Computed values

With UppASD on a fit to orders in HSE06, we obtain for triclinic Fe$_{11}$O$_{12}$ [P$\bar{1}$] a Néel temperature used in the spin-dynamics simulation of 404 K, a f$_{max}$ of the magnon dispersion at 300 K of 15.2 THz and a magnon linewidth at the top of the spin-wave spectrum (300 K) of 2.2 THz.

With r2SCAN, we obtain for orthorhombic GdFeAl$_{4}$ [Pmma] a magnetization M of 0.00 μB/atom.

Calculations on cubic Co$_{21}$In$_{2}$B$_{6}$ [Fm$\bar{3}$m] with r2SCAN yield a modulus of rigidity of 71 GPa and an E of 192 GPa.

With r²SCAN+rVV10, we obtain for vacancy-ordered double perovskite Cs$_{2}$TeCl$_{6}$ a volume of 31.0 Å^3/atom. Measurements on it find a volume of 31.65 Å³/atom (diffraction).

With the RPA on formation and cohesion (on r²SCAN's orbitals), we obtain for MgMoN2 [P63/mmc] a ΔE$_{f}$^RPA of -0.96 eV per atom and a cohesive energy E$_{coh}$ from ACFDT-RPA of 5.27 eV per atom.

Calculations on orthorhombic Zr$_{2}$S [Pnnm] with PBEsol yield a magnetization M of 0.00 μB/atom.

Calculations on the (3 1 0) surface plane of half-Heusler YNiBi [F$\bar{4}$3m] (NSP calculation) with r²SCAN+rVV10 yield a surface energy γ of 1.49 J/m^2.

Calculations on monoclinic Hf$_{2}$TiC$_{2}$ [C2/m] with PBEsol+DMFT at 600 K with a fixed double counting, paramagnetic yield a PM-state E$_{gap}$ (DMFT) of 0.0 eV, an effective mass enhancement from dynamical mean-field theory of 1.08, a γ$_{DMFT}$ per f.u. of 4.8 mJ/(mol K²), an instantaneous on-site magnetic moment m$_{inst}$ (DMFT) of 1.541 μB and a long-time local moment from DMFT of 0.09 μB.

With r2SCAN, we obtain for tetragonal GdNi$_{2}$P$_{2}$ [I4/mmm] a magnetization M of 0.00 μB/atom.

Calculations on orthorhombic KGe$_{2}$N$_{3}$ [Cmc2$_{1}$] with HSE06 yield a theoretical E$_{g}$ (direct) of 3.25 eV.

Calculations on Ti2Pd2Cu [Cmcm] with r2SCAN (remark: the magnetic order is undecided) yield a magnetization M of 0.04 μB/atom.

Calculations on monoclinic Si$_{2}$BP [Cc] with HSE06 yield a theoretical E$_{g}$ (direct) of 0.88 eV.

Calculations on ThAlSi2 [P-3m1] with r2SCAN yield a density of 6.27 g/cm3, an energy above the lowest-energy combination of other phases of -4 meV per atom, an E$_{coh}$ of 5.19 eV per atom and a total DOS at the Fermi energy of 0.42 per eV per atom.

Calculations on tetragonal CaWO$_{4}$ with r2SCAN yield a density of 6.13 g/cm3, an energy above the lowest-energy combination of other phases of -135 meV per atom and an E$_{coh}$ of 6.44 eV per atom. When it is measured, the density is 6.1 g/cm³ (scheelite, specific gravity).

Calculations on the (150) surface of Ca3Bi2O [Cmcm] with r²SCAN+rVV10 yield a work function Φ of 3.80 eV.

Calculations on rhombohedral Ti$_{5}$Fe$_{4}$Sb$_{4}$ [R3m] with r2SCAN yield a magnetization M of 0.00 μB/atom.

With r²SCAN+rVV10, we obtain for α-ScO(OH) [Pnma] a magnetization M of 0.00 μB/atom.

With r2SCAN, we obtain for the (1 3 3) surface plane of orthorhombic La$_{2}$Ni$_{4}$Zn$_{5}$ [Fmmm] (NSP calculation) a work function Φ of 3.37 eV.

Calculations on orthorhombic NiIrSi [Pnma] with r2SCAN yield a magnetization M of 0.00 μB/atom.

With r2SCAN, we obtain for tetragonal Na$_{6}$PbO$_{5}$ [I4mm] a theoretical E$_{g}$ (direct) of 1.76 eV.

With r2SCAN, we obtain for cubic Ti$_{6}$PtSb [Pm$\bar{3}$] a volume of 16.7 Å^3/atom.

Calculations on LiCaN [Pnma] with diffusion Monte Carlo on cohesion (with LDA's fixed nodes, against r²SCAN) yield a DMC correction to the cohesive energy of -0.13 eV per atom.

Calculations on hexagonal NbRu$_{2}$ [P6$_{3}$/mmc] with r2SCAN yield an E$_{form}$ of -0.15 eV per atom.

With r2SCAN, we obtain for trigonal Fe$_{5}$Ge [P$\bar{3}$m1] a maximum local magnetic moment of 2.79 μB, a volume magnetization μ$_{0M}$ of 2.09 T, a magnitude of the spin polarisation of the Fermi-level density of states of 47 % and an E(lowest non-FM order) − E(FM) of 66 meV per magnetic atom.

Calculations on monoclinic Li$_{3}$P$_{11}$ [Cm] with r²SCAN+rVV10 yield a magnetization M of 0.00 μB/atom.

Calculations on monoclinic LuMoO$_{4}$ [C2/c] with derived from the RPA on the spins' coupling (on r²SCAN+U's orbitals) yield a RPA stabilization energy of the lowest antiferro- or ferrimagnetic order over FM of 4 meV per magnetic atom.

With HSE06, we obtain for rhombohedral As$_{2}$Te$_{2}$S [R$\bar{3}$m] a theoretical E$_{g}$ (direct) of 1.07 eV.

With isotropic Eliashberg theory in r²SCAN, we obtain for orthorhombic ZrIrSi [Pnma] a r2SCAN-based critical temperature within the isotropic Migdal–Eliashberg formalism of 4.6 K. Experiment gives it a superconducting temperature of 2.04 K (C37 (Co2Si type)).

Calculations on BaZn2O3 [Cmc21] with HSE06 yield a theoretical E$_{g}$ (direct) of 3.54 eV.

Calculations on orthorhombic VFeP [Pnma] with PBEsol+DMFT at 600 K with a fixed double counting yield a percentage of magnetic-ion-derived states at the poorer edge of the DMFT gap E$_{g}$, reported as 0 if E$_{g}$ is zero or set by a wide band of 0.00 %.

With r²SCAN+rVV10, we obtain for the (1 1 2) surface plane of tetragonal Al$_{2}$BiP [I$\bar{4}$2d] a surface energy γ of 0.90 J/m^2.

Calculations on orthorhombic Th$_{2}$B$_{2}$C$_{3}$ [Pnnm] with r2SCAN yield an E$_{form}$ of -0.54 eV per atom.